DFT results

cubic ordered Cd$_{0.125}$Zn$_{0.875}$Se (space group F$\bar{4}$3m) by DD-RSH-CAM with spin-orbit coupling -> computed energy band gap 2.69 eV
orthorhombic BiInS$_{3}$ (bismuth indium sulfide) (space group Pnma) by HSE06 with spin-orbit coupling -> computed energy band gap 1.74 eV [measured: BiInS3 (Pnma): band gap = 1.3 eV (film, 500 nm, optical absorption)]
monoclinic bismuth tetratitanate (space group C2/c) by an optimally tuned hybrid with spin-orbit coupling -> computed energy band gap 3.81 eV [measured: optical gap = 3.24 eV (monoclinic, powder, UV-Vis diffuse reflectance)]
monoclinic SnBiSe$_{2}$Br (space group C2/m) by r2SCAN+rVV10 -> computed energy band gap 0.44 eV
TlTeS (space group P1) by HSE -> computed energy band gap 1.29 eV
Zr4GeN2 (space group Cmcm) by r²SCAN -> computed energy band gap 0.00 eV
orthorhombic intermetallic HfGa (space group Pnma) by r²SCAN -> computed energy band gap 0.00 eV
monoclinic AgCdGaTe$_{3}$ (silver cadmium gallium telluride) (space group Cm) by HSE -> computed energy band gap 0.70 eV
rhombohedral Na$_{2}$Ca$_{3}$Cl$_{8}$ (sodium calcium chloride) (space group R$\bar{3}$m) by HSE -> computed energy band gap 6.76 eV
trigonal Zr$_{3}$C$_{2}$N (space group P$\bar{3}$m1) by DFT-LDA -> computed energy band gap 0.00 eV
hexagonal Al9Co2Na (space group #191) by r²SCAN -> computed energy band gap 0.00 eV
tetragonal spinel manganese(II,III) oxide by HSE -> computed energy band gap 2.93 eV
trigonal barium magnesium niobate (space group P$\bar{3}$m1) by HSE -> computed energy band gap 4.27 eV
anhydrite (calcium sulfate) by DD-r2SCANH -> computed energy band gap 10.54 eV
monoclinic Al$_{2}$Ag$_{2}$TeS$_{3}$ (space group C2) by HSE -> computed energy band gap 2.61 eV
RbCuThTe3 (space group Cmcm) by r2SCAN+rVV10 -> computed energy band gap 1.31 eV
trigonal silver aluminum sulfide (space group P3m1) by HSEsol -> computed energy band gap 2.84 eV [measured: AgAlS2 (chalcopyrite, I-42d): band gap = 3.13 eV]
triclinic PbTi$_{7}$O$_{16}$ (lead titanium oxide) (space group P1) by r2SCANh -> computed energy band gap 3.40 eV
triclinic Sr$_{3}$Ga$_{2}$O$_{6}$ (strontium gallium oxide) (space group P1) by HSE -> computed energy band gap 4.54 eV
Y2HfO5 (space group Cmcm) by HSE -> computed energy band gap 5.79 eV
Y3CoO6 (space group Cmc21) by r2SCAN+U -> computed energy band gap 1.99 eV
rhombohedral Ag$_{2}$CdSn$_{3}$Se$_{8}$ (silver cadmium tin selenide) (space group R$\bar{3}$m) by r2SCAN+rVV10 -> computed energy band gap 0.00 eV
tetragonal ScAsSe (space group P4/nmm) by HSE -> computed energy band gap 0.00 eV
rhombohedral GaCdSbTe (space group R3m), start: r²SCAN by GW (G₀W₀@r2SCAN) -> computed energy band gap 0.61 eV
monoclinic ordered Hf$_{0.2}$Ti$_{0.8}$Te$_{2}$ (space group C2/m) by r2SCAN+rVV10 -> computed energy band gap 0.00 eV
orthorhombic Y$_{16}$InSi$_{31}$ (yttrium indium silicide) (space group Fmm2) by r²SCAN -> computed energy band gap 0.00 eV
O3-NaScO2 (space group R-3m) by r²SCAN -> computed energy band gap 4.59 eV
tetragonal La$_{5}$GeSe$_{4}$ (space group I4/m) by r²SCAN -> computed energy band gap 0.00 eV
orthorhombic MgSi (magnesium silicide) (space group Cmcm) by r²SCAN -> computed energy band gap 0.00 eV
BaPd2Bi2 (space group P21/m) by HSE06 with spin-orbit coupling -> computed energy band gap 0.00 eV
Mg8Sc15RhO32 (space group R-3m) by r2SCAN0 -> computed energy band gap 5.59 eV
Ca2CdAs2 (space group Cm) by r²SCAN -> computed energy band gap 1.16 eV [measured: band gap = 1.0 eV (UV/vis absorption)]